ScAlO3 (R3c, No. 161), substitutional Mg impurity at the Al site, 1 in 8 by DFT (PBE) => substitutional energy 3.2 eV
MoSTe (P-3m1, No. 164), nanosheet, 3 layers by PBE+D3(BJ) (remark: doubtful) => VBM depth below vacuum 3.6 eV
rhombohedral Al4C3, (11-20) surface plane, 6.7 Å film by rev-vdW-DF2 => VBM depth below vacuum 5.0 eV
Cd3SSeTe (P3m1, No. 156), substitutional I impurity at the S site (site 1 of 2), 25% I by SCAN (remark: doubtful) => net spin magnetic moment per cell 0.200 μB, highest spin moment of any atom 0.059 μB
PdTe2 (Pa-3, No. 205) by PET-OMat-S (machine-learned potential) => volume 25 Å3/atom; vs measured: PdTe2 (P-3m1): volume = 23.90 Å³/atom (113 K, diffraction)
SrZrO2 (R3m, No. 160), (11-20) surface plane, 7.3 Å film by WC => electron affinity 2.4 eV
YTaC2 (R-3m), (11-20) surface, 4.9 Å film by RPBE (remark: doubtful: it includes the strain energy of another functional's geometry) => surface formation energy 2.4 J/m^2
TiNbB2 (Pmn21, No. 31) by DFT (PBEsol) => electronic density of states near the Fermi level (within about 0.2 eV) 0.386 states/eV per atom